Calculated properties

| Compound | Space group | Case | Theory | Remark | Result | experiment |
|---|---|---|---|---|---|---|
| cubic MnZnGa4O8 | F-43m, #216 | biaxially strained by +2% in the (111) plane | r²SCAN | - | magnetization M 0.36 μ_B/atom | - |
| M-carbon (C) | C2/m | - | PBEsol | without LO-TO splitting | maximum zone-center phonon frequency (no LO-TO splitting) 1396 cm⁻¹ | C (diamond, Fd-3m): highest zone-centre phonon 1332 cm⁻¹ (single crystal, T2g, Raman) |
| tetragonal Ti4AuAl3 | P4/mmm, #123 | - | SevenNet-l3i5 (machine-learned potential) | - | bulk elastic modulus 112 GPa | - |
| monoclinic Sr2Bi2O2Se3 | C2/m, #12 | - | B1WC | - | calculated VBM–CBM gap 1.88 eV | - |
| monoclinic KRb2Ag3O6 | C2/m, #12 | C2/m site ordering, fraction of unlike pairs = 33% | vdW-DF-cx | doubtful: it includes the strain energy of another functional's geometry | ΔH_f -0.79 eV/atom | - |
| VSnS4 | I-4 | - | r²SCAN | - | mean density of states in a window of roughly ±0.2 eV centred on E_F 0.401 states/eV per atom | - |
| monoclinic K4NaLiB2P4 | Cm, #8 | pressure: 3 GPa | r²SCAN | - | volume per atom 23.3 Å³ per atom | - |
| NiSeO | P213 | - | SCAN | - | mean density of states in a window of roughly ±0.4 eV centred on E_F 0.642 states/eV per atom | - |
| monoclinic ordered Ta0.5Nb0.5C | C2/m, #12 | C2/m-type ordering | PBEsol | - | calculated VBM–CBM gap 0.00 eV | - |
| cubic sulphur | Pm-3m, #221 | pressure: 1.5 GPa | PET-OMat-S (machine-learned potential) | - | volume per atom 17.0 Å³ per atom | S (Fddd) at ambient pressure: volume 25.76 Å³/atom (298 K, diffraction) |
| trigonal Mg2SnS2Te | P3m1, #156 | - | LDA | - | direction-averaged hole mass m_h (harmonic mean) 0.436 mₑ | - |
| Hf2SnS5Se | P3m1 | -3% biaxial strain in the (0001) plane | rev-vdW-DF2 | - | energy difference ΔE with respect to the unstrained lattice 21.96 meV/atom; mean in-plane stress σ_∥ (positive = tensile) -5.269 GPa | - |
| cubic NbCo2Ir | Fm-3m, #225 | - | TM | - | mean density of states in a window of roughly ±0.2 eV centred on E_F 1.558 states/eV per atom; average Fermi velocity 2.470 10⁵ m/s; spin polarization ratio near the Fermi energy -24.80 %; maximum spin magnetic moment on a single atom 1.559 μ_B | - |
| tetragonal Rh5Pt | P4/mmm, #123 | - | PBEsol | - | volume per atom 13.8 Å³ per atom | - |
| monoclinic Pd4Co3Sn2 | C2/m, #12 | - | vdW-DF-cx | - | calculated VBM–CBM gap 0.00 eV | - |
| tetragonal Ba2V2O5 | P4/mmm, #123 | - | PBEsol | - | ΔH_f -2.59 eV/atom | - |
| NaMg5 | P6/mmm | on the lattice of SrMg5 | r²SCAN | - | mean density of states in a window of roughly ±0.2 eV centred on E_F 0.411 states/eV per atom; VRH shear modulus G 19.39 GPa; isotropic Young's modulus in the Voigt–Reuss–Hill (VRH) scheme 45.71 GPa; elastic stiffness c11 41.92 GPa; elastic stiffness c12 9.69 GPa; elastic stiffness c13 11.84 GPa | - |
| tetragonal Mg2Hf2Sc | I4/mmm, #139 | - | r²SCAN | - | ΔH_f 0.07 eV/atom | - |
| rhombohedral Na3InCl6 | R3, #146 | - | r²SCAN | - | electron effective mass m* 0.72 mₑ | - |
| tetragonal Lu2Pt5Si2 | P4/mmm, #123 | - | PBEsol | - | calculated VBM–CBM gap 0.00 eV | - |
| monoclinic Cs4CuHgAs2 | C2/m, #12 | - | r²SCAN | - | mean density of states in a window of roughly ±0.2 eV centred on E_F 0.559 states/eV per atom | - |
| Mg2Hg3Se5 | I-4m2 | - | r²SCAN | - | strong-absorption onset (α = 10 μm⁻¹) 2.108 eV; spectral reflectance at 589 nm 26.48 %; RI at 589 nm 3.040; imaginary refractive index (589 nm) 0.465; RI at 193 nm 2.159; imaginary refractive index (193 nm) 1.767 | - |
| monoclinic CsH3Cd2S2O10 | C2/m, #12 | - | PBEsol | - | frequency of the lowest Γ-point optical mode (negative values denote imaginary frequencies) -38.26 cm⁻¹; direction-averaged optical dielectric constant 2.884; static refractive index n(0) averaged over directions 1.698 | - |
| trigonal Nb2SSeTe2 | P3m1, #156 | - | r²SCAN+rVV10 | - | volume per atom 24.3 Å³ per atom | - |